| Crystal | Symmetry | System | measured | Theory | Remark | Result |
|---|---|---|---|---|---|---|
| chromium antimonide (CrSb) | - | (10-10) thin film, about 10 Å thick | - | GGA-PBEsol | - | vacuum work function 4.85 eV |
| (010) LaAu surface | Cmcm, no. 63 | 5.7 Å film | - | vdW-DF | - | D(E) averaged from about 0.2 eV below to about 0.2 eV above E_F 1.299 states/eV per atom |
| MgZnBr4 | P2/m, no. 10 | 2D sheet, 2 layers | - | HSE06+D3(BJ) | - | calculated band gap 4.76 eV |
| β-gallium selenide | P63/mmc, no. 194 | 2D sheet, 2 layers | - | PET-OMAD-S+D3(BJ) (machine-learned potential) | - | cleavage energy E_cl 0.49 J/m² |
| Hf2ZrTiN4 | P2/m, no. 10 | - | - | SCAN | - | D(E) averaged from about 0.4 eV below to about 0.4 eV above E_F 0.384 states/eV per atom |
| rocksalt tin telluride | Fm-3m, no. 225 | - | - | GGA-PBEsol | - | calculated energy gap between occupied and unoccupied states 0.035 eV |
| MgAl2 | P-3m1 | (0001) surface, 7.2 Å film | - | GGA-PBE | - | surface energy 0.92 J/m² |
| BN | P-6m2 | sheet, 1 layer | BN (cubic, F-43m): electron affinity -0.3 eV | HSE | doubtful: differences from other cells or methods may come from unequal k-meshes, smearings or other settings | CBM depth below vacuum 0.94 eV |
| Ga2AlP2As | P3m1, no. 156 | substitutional S on the P site (SP) (next to 1 Al and 3 Ga), 1 in 8 | - | r²SCAN | - | lattice constant a 3.934 Å; length of lattice vector c 9.522 Å; mean dopant–neighbour distance over the 4 closest atoms 2.467 Å; per-atom volume change ΔV/V_0 0.794 % |
| NbWSe4 | Cm, no. 8 | 2D sheet, 1 layer | - | LDA | - | D(E) averaged from about 0.2 eV below to about 0.2 eV above E_F 0.603 states/eV per atom |
| MoVS3Te | P3m1, no. 156 | neutral antisite Te on the S sublattice (Te_S) (site 3 of 3), 24-atom cell | - | PBE+D3(BJ) | - | D(E) averaged from about 0.4 eV below to about 0.4 eV above E_F 0.394 states/eV per atom; spin polarization ratio near the Fermi energy -19.08 %; total spin magnetic moment of the cell 2.262 μB; largest atomic spin magnetic moment 0.626 μB |
| Ge9SnSi2 | Cm | - | - | PBEsol+SOC | doubtful: it includes the strain energy of another functional's geometry | E_f 0.05 eV/atom |
| (111) L12 TiPt3 surface | Pm-3m, no. 221 | 6.8 Å film | - | GGA-PBEsol | - | D(E) averaged from about 0.2 eV below to about 0.2 eV above E_F 0.656 states/eV per atom |
| disilicon dinitride oxide (Si2N2O) | Cmc21, no. 36 | (110)-oriented surface, 14.2 Å film | - | PBE+D2 | - | CBM depth below vacuum 3.01 eV |
| (010) Mg2SnS3 surface | Immm, no. 71 | 8.2 Å film | - | GGA-PBE | - | calculated band gap 1.13 eV |
| (11-20) Ga5As2Sb3 surface | R3m, no. 160 | 6.4 Å film | - | GGA-PBEsol | doubtful: it includes the strain energy of another functional's geometry | surface energy 0.61 J/m² |
| HgZnSSe | P3m1, no. 156 | - | - | Stillinger-Weber (force field) | - | volume 24.0 Å³/atom |
| lithium boron nitride (Li3BN2) | I41/amd, no. 141 | substitutional C on the N site (CN), 1 in 8 | - | RPBE | doubtful | total spin magnetic moment of the cell 1 μB |
| Na2TaNbO6 | R3, no. 146 | - | - | GGA-PBE | - | electron effective mass m* 0.73 m_0 |
| GeSi14C | P3m1, no. 156 | neutral Si-site vacancy (VSi) (site 6 of 14), 48-atom cell | - | LDA | - | D(E) averaged from about 0.4 eV below to about 0.4 eV above E_F 0.143 states/eV per atom |
| periclase (magnesium oxide) | - | - | band gap 7.5 eV (rocksalt, approximate value) | HSE | - | calculated band gap 6.43 eV |
| Si5CGe4 | R3m, no. 160 | - | - | r²SCAN | doubtful: it includes the strain energy of another functional's geometry | E_f 0.23 eV/atom |
| HZO (HfZrO4) | P21/m, no. 11 | (010)-oriented surface, 5.4 Å film | - | GGA-PBEsol | - | E_vac − E_VBM 5.83 eV |
| (100) TiTaSi2 surface | Immm, no. 71 | 5.3 Å film | - | GGA-PBEsol | - | vacuum work function 4.20 eV |
| Cd2ZnS3 | I-4m2 | (100) surface, 8.1 Å film | - | GGA-PBE | - | calculated direct band gap 1.755 eV |
| (100) TiNiSi surface | P4/nmm, no. 129 | 5.4 Å film | - | GGA-PBE | - | vacuum work function 4.19 eV |
| (100) In5PAs4 surface | I-4, no. 82 | 4.8 Å film | - | GGA-PBEsol | - | nearest-neighbor distance averaged over all atoms 2.604 Å; film thickness measured between the outermost atomic centers 5.114 Å; minimum interatomic distance 2.462 Å |
| Cd4S2SeTe | Cm | - | - | Stillinger-Weber (force field) | - | G_H 31.14 GPa; VRH-averaged elastic modulus E 78.29 GPa; ν_H 0.257; isotropic aggregate V_P 4.197 km/s; speed of sound (shear waves, polycrystal) 2.400 km/s; θ_D from the mean sound velocity 262.5 K |
| Zn2SSe | P-4m2 | Te substituting for S, 1 in 8 | - | PET-OMAD-S (machine-learned potential) | - | ΔE_sub 1.02 eV |
| manganese dioxide (MnO2) | P42nm, no. 102 | substitutional Cl on the O site (ClO), 1 in 24 | - | PW91 | doubtful: the moment doesn't fit the electron count, so bands are partly filled on this k-mesh | total spin magnetic moment of the cell 0.505 μB; largest atomic spin magnetic moment 2.751 μB |
| lanthanum oxyiodide (LaOI) | P4/nmm, no. 129 | neutral I-site vacancy (VI), 24-atom cell | undoped LaOI (P4/nmm): band gap 4.82 eV (powder, diffuse reflectance) | HSE06@PBE | - | calculated largest gap near E_F 3.013 eV; calculated energy gap between occupied and unoccupied states 0.516 eV; total spin magnetic moment of the cell 1 μB; largest atomic spin magnetic moment 0.036 μB |
| (001) orthorhombic indium monosulfide surface | Pnnm, no. 58 | 3.9 Å film | bulk InS (orthorhombic, Pnnm): band gap 2.07 eV (4.2 K) | HSE06@PBE | - | calculated band gap 2.11 eV |